{"formula": "copper tin oxide CuSn3O4", "case": "freestanding sheet", "xc": "PBEsol+D3", "remark": "doubtful", "WF [eV]": 4.61}
{"formula": "VSiC2", "sg": "P3m1", "xc": "AM05", "electronic density of states near the Fermi level (within about 0.2 eV) [states/eV per atom]": 0.241}
{"formula": "hafnium tungsten silicide HfWSi4", "sg": "F222", "xc": "MACE-MPA-0 (machine-learned potential)", "remark": "without LO-TO splitting", "highest phonon wavenumber at q = 0 (without LO–TO splitting) [cm⁻¹]": 343}
{"formula": "KZnP", "sg": "P63/mmc", "xc": "DFT (PBE)", "calculated band gap [eV]": 0.88}
{"formula": "IrCu2Al intermetallic", "sg": "R3m", "xc": "DFT (r2SCAN)", "calculated band gap [eV]": 0.00}
{"formula": "Mg3Hg3Se5S", "sg": "Cm", "case": "+0.5% (001) biaxial strain", "xc": "DFT (PBE)", "harmonic average of the effective mass of holes over crystal directions [mₑ]": 0.140, "strain-induced change in total energy [meV atom⁻¹]": 0.346, "average in-plane stress (tensile positive) [GPa]": 0.410}
{"formula": "Sc2O2Te", "sg": "I4/mmm", "xc": "DFT (PBE)", "volume [Å³ per atom]": 16.4}
{"formula": "tungsten chromium oxide WCr3O12", "sg": "Pm", "case": "+2.4% (001) biaxial strain", "xc": "rev-vdW-DF2", "strain-induced change in total energy [meV atom⁻¹]": 3.772, "average in-plane stress (tensile positive) [GPa]": 2.228}
{"formula": "MoTe2", "case": "sheet", "xc": "r2SCAN+SOC", "valence band maximum below the vacuum level [eV]": 4.87}
{"formula": "BaSrZr2O6", "sg": "Amm2", "xc": "hybrid DFT (HSE06)", "calculated minimum direct band gap [eV]": 5.188}
{"formula": "K2S2O4ClF", "sg": "Pm", "case": "-1% uniaxial strain along [100]", "xc": "DFT (r2SCAN)", "calculated band gap [eV]": 1.99}
{"formula": "hafnium tantalum niobium carbide Hf2Ta3Nb2C7", "sg": "I4mm", "case": "-2% (001) biaxial strain", "xc": "DFT (PBEsol)", "out-of-plane strain ε⊥ for the (001) orientation [%]": 0.655}
{"formula": "SnGeSi10", "sg": "Cm", "case": "-1.2% biaxial strain in the (010) plane", "xc": "MACE-MPA-0 (machine-learned potential)", "volume [Å³ per atom]": 21.5}
{"formula": "barium titanium manganese oxide BaTi2Mn2O9", "sg": "Pmmn", "xc": "PBE+U", "unit cell dimension a [Å]": 3.825, "length of lattice vector b [Å]": 14.41, "lattice constant c [Å]": 6.236}
{"formula": "barium platinum selenide BaPt2Se3", "sg": "P41212", "xc": "DFT (PBE)", "density ρ [g/cm^3]": 7.571, "mean NN distance [Å]": 2.610, "unit cell dimension a [Å]": 7.167, "lattice constant c [Å]": 13.06, "d_avg (Se site to first-shell neighbours) [Å]": 2.454}
{"formula": "alpha-molybdenum diboride", "case": "-2% (0001) biaxial strain", "xc": "DFT (PBEsol)", "wavenumber of the lowest-lying optical phonon at the Brillouin zone centre (negative if imaginary) [cm⁻¹]": 322.8}
{"formula": "Pb2SnHgTe4", "sg": "P4/mmm", "xc": "DFT (PBE)", "electronic density of states near the Fermi level (within about 0.4 eV) [states/eV per atom]": 0.265}
{"formula": "Ga2Pt intermetallic", "sg": "P4/mmm", "xc": "DFT (PBEsol)", "volume [Å³ per atom]": 17.7, "experimental value": "Ga2Pt (Fm-3m): volume 17.21 Å³/atom (diffraction)"}
{"formula": "GeC3Si6", "sg": "Cm", "case": "+2% (001) biaxial strain", "xc": "DFT (PBEsol)", "volume [Å³ per atom]": 14.5}
{"formula": "Hg2GeSe4", "sg": "Aem2", "xc": "PET-OMAD-S (machine-learned potential)", "shear sound speed (polycrystalline) [km s⁻¹]": 1.405, "elastic-constant Debye temperature TD [K]": 158.0}
{"formula": "aluminum gallium arsenide Al2GaAs3", "sg": "I-4m2", "case": "+3% biaxial (110) strain at constant perpendicular cell length", "xc": "DFT-LDA", "electron effective mass m* [mₑ]": 0.06}
{"formula": "SnSi3Ge4", "sg": "P-43m", "case": "-1% (001) biaxial strain", "xc": "GFN1-xTB (tight binding)", "wavenumber of the lowest-lying optical phonon at the Brillouin zone centre (negative if imaginary) [cm⁻¹]": 47.95}
{"formula": "titanium orthosilicate (TiSiO4)", "sg": "Cmmm", "case": "-1.6% (010) biaxial strain", "xc": "DFT (PBE)", "largest O–ligand distance in the first coordination shell [Å]": 2.022, "out-of-plane strain ε⊥ for the (010) orientation [%]": 0.303}
{"formula": "Y2Cr2O3S3", "sg": "P-4m2", "xc": "DFT (PBEsol)", "magnetization M [Bohr magnetons per atom]": 0.59}
{"formula": "phenacite-type trigermanium tetranitride", "case": "uniaxially strained by -2.25% along [1-100]", "xc": "DFT (PBEsol)", "calculated band gap [eV]": 2.22}
{"formula": "hafnium chromium nitride HfCrN2", "sg": "P-3m1", "xc": "PET-OMat-S (machine-learned potential)", "formation energy from the elements [eV atom⁻¹]": -0.93}
{"formula": "titanium(IV) oxide (TiO2)", "sg": "P3221", "xc": "r2SCANh", "calculated band gap [eV]": 4.74, "experimental value": "TiO2 (anatase, I41/amd): band gap 3.2 eV (bulk value)"}
{"formula": "LaCu2Sn2 intermetallic", "sg": "P4/nmm", "case": "uniaxially strained by +1.5% along [001]", "xc": "DFT (PBE)", "remark": "doubtful: the k-mesh, or the interpolation on it, may be too coarse", "electronic density of states near the Fermi level (within about 0.2 eV) [states/eV per atom]": 0.360}
{"formula": "Hf2SSe3", "sg": "P3m1", "xc": "rev-vdW-DF2", "calculated band gap [eV]": 0.33, "experimental value": "Hf2SSe3 (alloy, P-3m1): band gap 1.35 eV (300 K, optical absorption edge)"}
{"formula": "tungstia (WO3)", "sg": "P4/nmm", "xc": "r2SCAN+rVV10", "remark": "doubtful: it includes the strain energy of another functional's geometry", "ΔE (vs. Pm-3m phase) [meV atom⁻¹]": -23.67}
{"formula": "cobalt zirconium silicide Co2ZrSi6", "sg": "I4/mmm", "xc": "DFT (PBE)", "volume [Å³ per atom]": 14.9}
{"formula": "molybdenum rhenium sulfide Mo3ReS8", "sg": "Imm2", "case": "uniaxially strained by -0.75% along [100]", "xc": "rev-vdW-DF2", "volume [Å³ per atom]": 17.9}